Formula & Space group & Case & lab value & Functional & Remark & Result \\
\hline
rhombohedral LiTaO3 & R-3c & - & LiTaO3 (rhombohedral, R3c): formation enthalpy = -1416 kJ/mol (powder, 298 K, oxide melt solution calorimetry with thermochemical cycle) & SevenNet-l3i5 (machine-learned potential) & - & E_f -2.70 eV per atom \\
trigonal Al3PAs2 & P3m1 & at 1 GPa & - & PBEsol & - & cell length a 3.950 angstrom; unit-cell parameter c 9.677 angstrom; density ρ 3.324 g/cm³; mean nearest-neighbour distance 2.403 angstrom; shortest As–neighbor distance in the first coordination shell 2.431 angstrom; longest As–X distance (X = first-shell neighbor) 2.448 angstrom \\
orthorhombic ordered Ga1.5Al0.5NAs & Cmm2 & +2% biaxial strain in the (001) plane & - & PBEsol & - & cell length a 7.256 angstrom; b 7.332 angstrom; unit-cell parameter c 4.955 angstrom; density ρ 5.216 g/cm³; mean nearest-neighbour distance 2.115 angstrom; shortest N–neighbor distance in the first coordination shell 1.971 angstrom \\
hexagonal ordered Ta0.25Nb0.75N & P-6m2 & - & - & PBE & - & E_f -1.13 eV per atom \\
cubic LiGa3 & Pm-3m & on the lattice of LuGa3 & - & PBEsol & - & bulk modulus B 34 GPa \\
perovskite-type Mn4C & Pm-3m & - & - & PET-OMat-S (machine-learned potential) & - & G_VRH 118.2 GPa; Hill-averaged Young's modulus 302.0 GPa; c11 478.2 GPa; c12 99.90 GPa; c44 85.50 GPa; Hill-averaged Poisson ratio 0.277 \\
trigonal SnPd2Te4Se2 & P3m1 & - & - & PBE+D3(BJ) & - & calculated energy gap 0.00 eV \\
orthorhombic AuCuO & Cmme & - & - & PBE+D3 & doubtful: it relaxed to a cell whose proportions differ from the given one's by over 8% & calculated energy gap 0.00 eV \\
Al4Te2SeS & P3m1 & at 2 GPa & - & PBE+D3(BJ) & - & lowest optical phonon frequency at Γ (imaginary shown as negative) 32.31 cm⁻¹ \\
WC & Cmcm & on the lattice of WB & - & PBEsol & - & mean nearest-neighbour distance 2.042 angstrom; average C-site bond length (2 nearest neighbors) 2.124 angstrom \\
cubic PtCoSi & F-43m & - & - & PET-OMat-S (machine-learned potential) & - & G_VRH 65.21 GPa; Hill-averaged Young's modulus 175.8 GPa; c11 341.5 GPa; c12 119.0 GPa; c44 44.92 GPa; Hill-averaged Poisson ratio 0.348 \\
tetragonal Fe6PtNi5 & P4/mmm & -0.8% uniaxial strain along [110] & - & PBE & - & cell length a 2.568 angstrom; unit-cell parameter c 21.50 angstrom; density ρ 9.648 g/cm³; mean nearest-neighbour distance 2.519 angstrom; shortest Ni–neighbor distance in the first coordination shell 2.514 angstrom; longest Ni–X distance (X = first-shell neighbor) 2.568 angstrom \\
monoclinic ordered Sn0.25Ge0.5Si0.25 & Cm & +3% uniaxial strain along [100], other dimensions held & - & GFN1-xTB (tight binding) & - & E(ε) − E(0) 8.155 meV atom⁻¹; tension-positive uniaxial stress 3.333 GPa \\
monoclinic Ti3PtSi4 & Pm & +1.6% biaxial strain in the (001) plane & - & MACE-MPA-0 (machine-learned potential) & - & E(ε) − E(0) 3.575 meV atom⁻¹; half-trace of the in-plane stress tensor (compression negative) 2.522 GPa \\
3C-SiC & F-43m & +3% biaxial strain in the (110) plane, other dimensions held & - & Vashishta (force field) & - & E(ε) − E(0) 28.33 meV atom⁻¹; half-trace of the in-plane stress tensor (compression negative) 13.46 GPa \\
rhombohedral LiBSe2 & R3m & - & - & PBE & - & average volume per atom 18.5 Å³/atom \\
tetragonal Sr2AlTaO6 & P4/mmm & +0.5% biaxial strain in the (001) plane & - & r2SCAN & - & cell length a 3.952 angstrom; unit-cell parameter c 7.785 angstrom; density ρ 6.545 g/cm³; mean nearest-neighbour distance 2.086 angstrom; shortest Ta–neighbor distance in the first coordination shell 1.958 angstrom; longest Ta–X distance (X = first-shell neighbor) 1.976 angstrom \\
trigonal SiC2 & P-3m1 & +1% biaxial strain in the (0001) plane, other dimensions held & - & non-SCC DFTB (tight binding) & - & lowest optical phonon frequency at Γ (imaginary shown as negative) 225.4 cm⁻¹ \\
hexagonal BP & P-6m2 & - & BP (F-43m): bulk modulus = 172 GPa & r2SCAN+rVV10 & - & bulk modulus B 71 GPa \\
tetragonal CdSnO2 & P4mm & - & - & r2SCAN+D3(BJ) & - & lowest optical phonon frequency at Γ (imaginary shown as negative) 115.6 cm⁻¹ \\
monoclinic YScAlN3 & P2_1 & - & - & SevenNet-l3i5 (machine-learned potential) & - & average volume per atom 14.0 Å³/atom \\
monoclinic ordered SnS0.75Se1.25 & Cm & -1.5% biaxial strain in the (010) plane & - & HSE06@PBE & - & calculated minimum direct energy gap 1.221 eV \\
orthorhombic Bi2TaSbO8 & Pmmm & - & - & MACE-MPA-0 (machine-learned potential) & - & energy difference ΔE with respect to the Immm ordered configuration -2.556 meV atom⁻¹ \\
HfTi5N6 & P-1 & - & - & MACE-MPA-0 (machine-learned potential) & without LO-TO splitting & ω_max(Γ) 617 cm⁻¹ \\
rhombohedral ordered Ga0.5Al0.5As0.5Sb0.5 & R3m & - & - & PBE & - & average volume per atom 26.7 Å³/atom \\
hexagonal Sn3P4 & P6_3/m & - & - & PBE & - & density ρ 3.765 g/cm³; mean nearest-neighbour distance 2.545 angstrom; cell length a 10.88 angstrom; unit-cell parameter c 4.130 angstrom; average P-site bond length (3 nearest neighbors) 2.562 angstrom \\
monoclinic ordered In0.8Al0.2P & Cm & - & - & PBEsol & - & E_f -0.27 eV per atom \\
GaAlO3 & P21 & +1.5% uniaxial strain along [100] & - & PBE & - & effective mass of electrons 0.41 m_0 \\
B2 AlRu & Pm-3m & -3% uniaxial strain along [111] & - & r2SCAN & - & lowest optical phonon frequency at Γ (imaginary shown as negative) 316.0 cm⁻¹ \\
monoclinic CoAu2Cu & C2/m & +2.25% shear strain between [100] and [010] & - & PET-OMat-S (machine-learned potential) & - & E(ε) − E(0) 0.898 meV atom⁻¹; shear stress 0.851 GPa \\
hexagonal PbGe & P6_3mc & +1.5% biaxial strain in the (11-20) plane & - & LAK & - & DOS near EF (about ±0.2 eV) 0.136 states/eV per atom; E(ε) − E(0) 3.535 meV atom⁻¹; half-trace of the in-plane stress tensor (compression negative) 1.090 GPa \\
GaN & - & - & highest zone-centre phonon = 692 cm⁻¹ (300 K, inelastic x-ray scattering) & PBEsol & without LO-TO splitting & ω_max(Γ) 678 cm⁻¹ \\